Computed values

compound; symmetry; experimental value; method; volume [Å^3/atom]
Au2InSb; P21/m; -; GGA-PBE; 23
Cd4SSeTe2; Pm; -; GGA-PBE; 32
Au3Ga3Sn2; Pmm2; -; PET-OMAD-S (machine-learned potential); 22
LiBeAs; P4/nmm; volume 14.57 Å³/atom (diffraction); SevenNet-0 (machine-learned potential); 15